Calculated properties

crystal	space group	system	theory	remark	top zone-centre optical mode [cm⁻¹]	lab value
TaGe2	P6222	+1.5% shear strain between [0001] and [1-100]	MACE-MPA-0 (machine-learned potential)	without LO-TO splitting	238	-
TiTaW2	F-43m	-	hybrid DFT (HSE06)	without LO-TO splitting	264	-
Cu2CdSnSSe3	Cm	-	DFT (PBEsol)	without LO-TO splitting	305	-
In2AlGa3Sb6	P1	-	MACE-MPA-0 (machine-learned potential)	without LO-TO splitting	288	-
PdTe2	P-3m1	-2% uniaxial strain along [11-20]	hybrid DFT (HSE06)	without LO-TO splitting	192	-
CaMgHf2O6	Imm2	-	MACE-MPA-0 (machine-learned potential)	without LO-TO splitting	772	-
Ti2PtPd	Cmmm	-	EAM (force field)	without LO-TO splitting	283	-
HfPd5	Cmmm	lattice fixed to that of TiPd5	DFT (PBEsol)	without LO-TO splitting	231	-
Sr2AuZn	R3m	-	DFT (r2SCAN)	without LO-TO splitting	164	-
chalcopyrite CuInSe2	I-42d	-	DFT (r2SCAN)	without LO-TO splitting	211	highest zone-centre phonon 212 cm⁻¹ (unpolarised far-infrared reflectivity)
SiH3Br (bromosilane)	Pmn21	-	rVV10	without LO-TO splitting	2208	-
VSnPtSe6	Cm	-	rVV10	without LO-TO splitting	224	-
chalcopyrite zinc silicon arsenide	-	external pressure of 1.5 GPa	DFT (PBEsol)	without LO-TO splitting	398	-
ScSe	P63/mmc	-	DFT (PBEsol)	without LO-TO splitting	267	-
ordered Ge0.8Sn0.2S0.2Se0.8	R3m	-	DFT (r2SCAN)	doubtful: it relaxed to a cell whose proportions differ from the given one's by over 8%; without LO-TO splitting	258	-
Sr6ZrO8	Fm-3m	external pressure of 8 GPa	DFT (PBEsol)	without LO-TO splitting	586	-